Computed values

| Crystal | Space group | System | Theory | Remark | Result | expt. |
|---|---|---|---|---|---|---|
| CH3SiNO | Pnma | at 4 GPa | rVV10 | without LO-TO splitting | highest optical phonon frequency at Γ 2299 cm⁻¹ | - |
| Rb2BaIrO4 | No. 115 | - | optPBE-vdW | - | magnetic moment per atom 0.00 μB/atom | - |
| W2Mo2S2Te5Se | Cm | +3% biaxial strain in the (001) plane | r2SCAN+D3(BJ) | doubtful | average electron effective mass 0.55 m0 | - |
| MnGa2Se4 | I-4 | +0.5% uniaxial strain along [001] | HSE06 | - | volume per atom 25.6 Å³ per atom | unstrained MnGa2Se4 (I-4): volume 24.76 Å³/atom (diffraction) |
| LiIn3P2Te2 | P-4m2 | - | PBEsol | - | formation energy -0.38 eV atom⁻¹ | - |
| CaCoPtSi2 | I-4m2 | - | r2SCAN | - | formation energy -0.79 eV atom⁻¹ | - |
| Bi2S3 | No. 167 | - | r2SCANh | - | volume per atom 27.7 Å³ per atom | Bi2S3 (Pnma): volume 25.35 Å³/atom (diffraction) |
| Fe3CoPdMn | No. 156 | P = 10 GPa | HSE06 | - | magnetic moment per atom 2.48 μB/atom | - |
| NO | P21/c | - | rev-vdW-DF2 | doubtful | harmonic mean of the directional hole effective masses 5.904 m0 | - |
| δ-K3AlF6 | - | (001) biaxial strain, ε∥ = +2%, ε⊥ = 0 | GW (G₀W₀@r2SCAN) | - | theoretical smallest direct gap 10.35 eV | - |
| Fe2WMoS8 | No. 44 | - | r2SCAN+D3(BJ) | doubtful | volume per atom 17.3 Å³ per atom | - |
| Al7As3Bi4 | No. 160 | - | SevenNet-l3i5 (machine-learned potential) | - | C44 15.20 GPa; Poisson's ratio (Voigt–Reuss–Hill average) 0.344; speed of sound (longitudinal, polycrystalline) 3.599 km s⁻¹; transverse elastic wave velocity in the polycrystal 1.754 km s⁻¹; Debye temperature from elastic constants 191.4 K | - |
| CeFeSi2 | No. 63 | - | LDA | - | theoretical energy gap 0.00 eV | - |
| VO | No. 216 | - | N12 | not the ground state; doubtful | formation energy -1.54 eV atom⁻¹ | VO (NaCl type, Fm-3m): formation enthalpy -431 kJ/mol |
| Ge4SeTe3 | No. 6 | uniaxial strain ε = -0.8% along [100] | r2SCAN+rVV10 | - | volume per atom 26.3 Å³ per atom | - |
| Y4N2STeSe | No. 2 | P-1-type order, 80% pairs of dissimilar atoms | r2SCAN | - | formation energy -2.09 eV atom⁻¹ | - |
| C7H4BrNO | P21 | - | r2SCAN+D3(BJ) | doubtful | harmonic mean of the directional hole effective masses 8.973 m0 | - |
| Fr2AsOF5 | No. 107 | P = 1.5 GPa | HSE06 | - | average electron effective mass 0.57 m0 | - |
| MgSnSb2 | I-42d | - | r2SCAN | - | frequency of the lowest Γ-point optical mode (negative values denote imaginary frequencies) 45.86 cm⁻¹ | - |
| Bi2Si2O7 | C2/m | +1% biaxial strain in the (001) plane | r2SCAN | - | volume per atom 14.0 Å³ per atom | - |
| PbZn5Se4Te2 | No. 156 | cell parameters taken from PbCd5Se4Te2 | r2SCAN | doubtful: a control may not isolate what it is meant to, or may not be quite as described | theoretical energy gap 0.00 eV | - |
| Ti5Mo4Al | No. 123 | - | r2SCAN | - | volume per atom 15.9 Å³ per atom | - |
| Au3Cd2AsO6 | No. 12 | - | LDA | - | DOS near EF (about ±0.4 eV) 0.184 states/eV per atom | - |
| SrCu2O3 | No. 59 | biaxially strained by +1.6% in the (010) plane | PBEsol | - | DOS near EF (about ±0.4 eV) 0.303 states/eV per atom; strain energy per atom 2.968 meV per atom; half-trace of the in-plane stress tensor (compression negative) 2.418 GPa | - |
| Ag2FeCuP2O8 | No. 81 | uniaxial strain ε = -1.5% along [001] | revPBE0 | doubtful: it relaxed to a cell whose proportions differ from the given one's by over 8% | volume per atom 14.4 Å³ per atom | - |
| HgGeO3 | No. 167 | - | MACE-MPA-0 (machine-learned potential) | - | formation energy -1.07 eV atom⁻¹ | - |
| Li3NbO4 | No. 121 | - | r2SCAN | - | formation energy -2.65 eV atom⁻¹ | - |
| Ti4Ru5Al | No. 123 | - | r2SCAN | - | formation energy -0.86 eV atom⁻¹ | - |
| BaAl2ZrO6 | No. 14 | biaxially strained by -1.2% in the (001) plane | mBJ | - | theoretical smallest direct gap 5.307 eV | - |
| NaLuTe2 | No. 166 | - | PBEsol | without LO-TO splitting | highest optical phonon frequency at Γ 159 cm⁻¹ | - |
| MgLa2MoO6 | No. 148 | - | PBEsol | - | volume per atom 12.3 Å³ per atom | - |
| Mg2Cu | Fm-3m | - | HSE06 | - | theoretical energy gap 0.00 eV | Mg2Cu (Fddd): band gap 0 eV (metallic, no gap) |